DFT results

| Compound | Symmetry | Case | Theory | Remark | Result | observed |
|---|---|---|---|---|---|---|
| TaSrF7 | P2_1/m, monoclinic | - | HSE06 | - | lattice constant a 4.936 Å; lattice parameter b 7.270 Å; cell parameter along the c axis 6.774 Å; mass per unit volume 5.503 g/cm^3; average nearest-neighbor distance 2.011 Å; β (conventional cell) 94.45 degrees | a = 4.875, b = 7.196, c = 6.722 Å (cell quoted from ICSD 417254, on the paper's own axes) |
| Ge3Te4 | C2/m, monoclinic | - | r²SCAN | - | lattice constant a 15.62 Å; lattice parameter b 3.998 Å; cell parameter along the c axis 7.112 Å; mass per unit volume 6.112 g/cm^3; average nearest-neighbor distance 2.856 Å; β (conventional cell) 117.0 degrees | - |
| BiAu2Pd2 | P4/mbm, tetragonal | Ni-for-Au substitution (NiAu), 1/12 substitution | PBEsol | - | lattice constant a 7.264 Å; cell parameter along the c axis 3.427 Å; ⟨d_NN⟩ (dopant site, 6-fold coordination) 2.622 Å; change in cell volume per atom -1.254 % | - |
| inverse Heusler Fe2CoSi | F-43m | - | r²SCAN | - | lattice constant a 5.566 Å; mass per unit volume 7.654 g/cm^3; average nearest-neighbor distance 2.410 Å; smallest interatomic separation 2.410 Å | a = 5.64 Å (polycrystal, 295 K, powder X-ray diffraction) |
| A15 IrMo3 | - | Sr-for-Ir substitution (SrIr), 1/8 substitution | r²SCAN | - | lattice constant a 5.019 Å; ⟨d_NN⟩ (dopant site, 12-fold coordination) 2.947 Å; change in cell volume per atom 2.741 % | - |
| V3TaTe8 | P-6m2, hexagonal | - | rVV10 | - | lattice constant a 3.695 Å; cell parameter along the c axis 27.20 Å | - |
| PdLa3Ge3 | Imm2, orthorhombic | - | r²SCAN | - | lattice constant a 4.282 Å; lattice parameter b 4.414 Å; cell parameter along the c axis 18.95 Å; mass per unit volume 6.873 g/cm^3; average nearest-neighbor distance 2.808 Å; smallest interatomic separation 2.435 Å | - |
| W2AgCuAl8 | P312 | - | r²SCAN | - | lattice constant a 4.960 Å; cell parameter along the c axis 8.543 Å | - |
| ZnMg2S3 | Cc, monoclinic | In-for-Mg substitution (InMg) (site 2 of 2), 1/12 substitution | HSE06 | - | lattice constant a 6.835 Å; lattice parameter b 11.96 Å; cell parameter along the c axis 6.892 Å; ⟨d_NN⟩ (dopant site, 4-fold coordination) 2.653 Å; change in cell volume per atom 1.579 % | - |
| Ti2Cl3I3 | Amm2 | - | rVV10 | - | lattice constant a 6.021 Å; lattice parameter b 11.66 Å; cell parameter along the c axis 6.925 Å | - |
| Ru2SrP2 | I4/mmm, tetragonal | Pd-for-Ru substitution (PdRu), 1/10 substitution | r²SCAN | - | lattice constant a 4.011 Å; cell parameter along the c axis 11.54 Å; ⟨d_NN⟩ (dopant site, 4-fold coordination) 2.414 Å; change in cell volume per atom 0.897 % | - |
| Al4NiCo2Ru | P4/mmm, tetragonal | Mn-for-Ru substitution (MnRu), 1/4 substitution | r²SCAN | doubtful: the cells may be in different spin or electronic states, so their differences needn't come from the stated change | lattice constant a 5.743 Å; cell parameter along the c axis 2.919 Å; ⟨d_NN⟩ (dopant site, 8-fold coordination) 2.565 Å; change in cell volume per atom 0.553 % | - |
| theta-Al2O3 | C2/m | Au substituting for Al (6-fold site), 1 in 12 | r²SCAN | - | lattice constant a 11.50 Å; lattice parameter b 2.997 Å; cell parameter along the c axis 5.798 Å; ⟨d_NN⟩ (dopant site, 6-fold coordination) 2.211 Å; change in cell volume per atom 3.028 % | - |
| Sn5MgTe6 | C2/m, monoclinic | Ga-for-Sn substitution (GaSn) (site 2 of 3), 1/15 substitution | r²SCAN | - | lattice constant a 7.711 Å; lattice parameter b 13.32 Å; cell parameter along the c axis 7.717 Å; ⟨d_NN⟩ (dopant site, 6-fold coordination) 3.110 Å; change in cell volume per atom -1.261 % | - |
| SnPdS | Pca2_1, orthorhombic | - | r²SCAN | - | lattice constant a 6.180 Å; lattice parameter b 6.186 Å; cell parameter along the c axis 6.150 Å | - |
| Zn2Cd4S3Te3 | P3m1, trigonal | In-for-Cd substitution (InCd) (site 2 of 4), 1/12 substitution | r²SCAN | - | lattice constant a 4.310 Å; cell parameter along the c axis 21.05 Å; ⟨d_NN⟩ (dopant site, 4-fold coordination) 2.747 Å; change in cell volume per atom 0.973 % | - |